First-principles data

Q: What does r²SCAN give for GeZr2O6 [C222, orthorhombic] (remark: doubtful)?
A: The hole effective mass (harmonic mean over directions) is 3.307 m₀.

Task: estimate the LDA+U result for cubic perovskite LaCoO3 (remark: doubtful).
Answer: largest on-site spin moment 0.000 μ_B

Task: estimate the HSE06@PBE result for Sn2GeSiO8 [P3m1].
Answer: calculated VBM–CBM gap 3.70 eV

Task: estimate the GGA-PBE result for FeCo9 [P-6m2, hexagonal] (+3% uniaxial strain along [1-100]).
Answer: mean atomic volume 11.0 Å³ per atom

Task: estimate the GGA-PBEsol result for TaWGe2Si2 [C2/m] (+2% biaxial strain in the (010) plane).
Answer: mean atomic volume 14.9 Å³ per atom

Q: What does r²SCAN give for Sc2Ru3Ni3C2 [P-4m2, tetragonal]?
A: The formation energy from the elements is -0.32 eV atom⁻¹.

Task: estimate the GFN1-xTB (tight binding) result for SiSn [Cm, monoclinic] (+0.75% biaxial strain in the (001) plane).
Answer: mean atomic volume 26.9 Å³ per atom

Q: What does GGA-PBE give for CoNi3Si8 [Pmmm, orthorhombic] (+2% biaxial strain in the (001) plane)?
A: The calculated VBM–CBM gap is 0.00 eV.

In experiments on PdTe2 (P-3m1) at ambient pressure, the volume is 23.90 Å³/atom (113 K, diffraction).
Q: What does GGA-PBEsol give for PdTe2 [Pa-3, cubic] (at 4 GPa)?
A: The mean atomic volume is 23.0 Å³ per atom.

Q: What does GGA-PBEsol give for LaB2 [P6/mmm, hexagonal] (+1.5% biaxial strain in the (11-20) plane)?
A: The mean atomic volume is 13.5 Å³ per atom.

Q: What does MACE-MPA-0 (machine-learned potential) give for ZrCoGe2Si2 [C2, monoclinic]?
A: The lowest ω_opt(Γ) (< 0 if imaginary) is -73.62 cm⁻¹.

Task: estimate the GGA-PBE result for GaAlO3 [R3m, rhombohedral].
Answer: formation energy from the elements -2.35 eV atom⁻¹